Computed values

When orthorhombic Hf2ZrTiO8 in #25 is calculated with rSCAN (remark: doubtful), the m_h* (harmonic average over directions) is 1.262 m₀. We ran HSE06 hybrid DFT on an atomically thin sheet of CaH2O2 and found that its ionization potential is 6.04 eV. When ScNbO4 in P-4m2 (at 16 GPa) is calculated with MACE-MPA-0 (machine-learned potential), the lowest zone-centre optic mode frequency (negative when imaginary) is 54.39 cm-1. We ran DFT (PBE) on tetragonal Sr2TiSnO6 in #123 (remark: doubtful: it includes the strain energy of another functional's geometry) and found that its E_f is -2.63 eV atom⁻¹. When rhombohedral KBe2BO3F2 in #155 (uniaxially strained by -0.8% along [11-20]) is calculated with PET-OMat-S (machine-learned potential), the E(ε) − E(0) is 0.506 meV atom⁻¹ and the uniaxial normal stress (compression negative) is -1.581 GPa. When rhombohedral scandium orthoaluminate in #161 is calculated with rigid-ion Morse (force field), the volume per atom is 10.0 Å³/atom. Experiment gives ScAlO3 (Pnma) a volume of 9.30 Å³/atom (283 K, diffraction). We ran PBE+U on CaMn3PtO6 in R-3c and found that its volume per atom is 12.5 Å³/atom. When γ-gallium(II) selenide (+3% biaxial strain parallel to (0001)) is calculated with vdW-DF-cx, the volume per atom is 26.1 Å³/atom. In experiments on unstrained GaSe (P63/mmc), the volume is 24.13 Å³/atom (diffraction).